DFT results

Calculations on Ti4CuGa (I422, no. 97) with PET-OMat-S (machine-learned potential) yield a formation energy from the elements of -0.13 eV atom⁻¹.
With PBEsol, we obtain for Sr2GeSe3 (P-3m1) a formation energy from the elements of -1.40 eV atom⁻¹.
With r2SCAN, we obtain for RhP (rhodium monophosphide) (P63/mmc, no. 194) an average volume per atom of 14.4 A^3/atom.
With PBEsol, we obtain for InCuSb (F-43m) a bulk elastic modulus of 75 GPa.
With PBEsol+DMFT, we obtain for ordered Ta0.5Nb0.5Au5 (C2/m, no. 12) a maximum long-time d-shell magnetic moment in the paramagnetic phase of 0.648 μB, a largest equal-time local magnetic moment of any d shell of 1.913 μB and a quasi-particle mass in units of the bare band mass of 1.188.
Calculations on CuAl2-type iron digermanide (-0.8% [001] uniaxial strain) with PBEsol (remark: without LO-TO splitting) yield a maximum zone-center phonon frequency (no LO-TO splitting) of 315 1/cm.
With PBEsol, we obtain for VCrIr3Mn3 (P-6m2, no. 187) (-1% [11-20] uniaxial strain) an average volume per atom of 12.2 A^3/atom.
Calculations on CdInBiSe (R3m, no. 160) with r2SCAN yield an average volume per atom of 33.8 A^3/atom.
With PBEsol, we obtain for GaWCN (P3m1) (on the lattice of AlWCN) a product of resistivity and electron mean free path in the ab plane of 20.15 10⁻¹⁶ Ω m² and a ρλ along the c-axis of 22.60 10⁻¹⁶ Ω m².
With r2SCAN, we obtain for MgSi4 (I4/m, no. 87) a formation energy from the elements of 0.40 eV atom⁻¹.
Calculations on Cd4MgSeTe4 (I-4m2) with LDA yield a reciprocal of the direction-averaged inverse hole effective mass of 0.194 m0.
With PBEsol, we obtain for Au7Sn (Fm-3m, no. 225) an average volume per atom of 17.7 A^3/atom.
With HSE06, we obtain for Au2Al (P63/mmc, no. 194) (remark: doubtful: it relaxed to a cell whose proportions differ from the given one's by over 8%) a lowest ω_opt(Γ) (< 0 if imaginary) of 38.14 1/cm.
With PBEsol, we obtain for TaSiC2 (P63mc) (remark: without LO-TO splitting) a maximum zone-center phonon frequency (no LO-TO splitting) of 711 1/cm.
Calculations on ZrRuTe (F-43m) with r2SCAN yield an average electron effective mass of 0.45 m0.
With TM, we obtain for ScAu2Sn (I4/mmm) a calculated bandgap energy of 0.00 eV.
Calculations on La2Rh3Ge (R-3m, no. 166) (-4.5% biaxial strain parallel to (0001)) with PET-OMat-S (machine-learned potential) (remark: without LO-TO splitting) yield a maximum zone-center phonon frequency (no LO-TO splitting) of 258 1/cm.
Calculations on ordered RbCd0.5Zn0.5F3 (Fm-3m, no. 225) with SCAN (remark: doubtful: it includes the strain energy of another functional's geometry) yield a formation energy from the elements of -2.77 eV atom⁻¹.
With r2SCAN, we obtain for VCr3B2 (Fmm2, no. 42) (+0.8% [001] uniaxial strain) a unit-cell parameter a of 4.278 angstrom, a cell parameter along the b axis of 7.316 angstrom, a cell length c of 7.333 angstrom, a density ρ of 6.615 g/cm3, a ⟨d_NN⟩ of 2.180 angstrom and a shortest B nearest-neighbour distance of 2.139 angstrom.
Calculations on ScVO4 (P2/c) (-2.4% uniaxial strain along [010], other dimensions held) with r2SCANh yield a calculated lowest direct bandgap of 3.274 eV. Experimentally, unstrained ScVO4 (I41/amd) has an optical gap of 3.49 eV (77 K, lowest band of the luminescence excitation spectrum).
Calculations on ordered PbGe3.5Si0.5 (Cm, no. 8) with HSE06 yield a calculated bandgap energy of 0.00 eV.
Calculations on Cu2SnO2 (C2/c, no. 15) (at the lattice parameters of Cu2PbO2) with r2SCAN yield a ⟨d_NN⟩ of 1.931 angstrom and an average of the 4 shortest interatomic distances from the Sn site of 2.303 angstrom.
With PBEsol, we obtain for Fr2NbSeCl5 (I4mm, no. 107) (+3% [001] uniaxial strain) a strain energy of 0.915 meV atom⁻¹ and a σ (uniaxial, tension positive) of 0.316 GPa.
With PBEsol, we obtain for IrCu (I41/amd) an average volume per atom of 12.8 A^3/atom.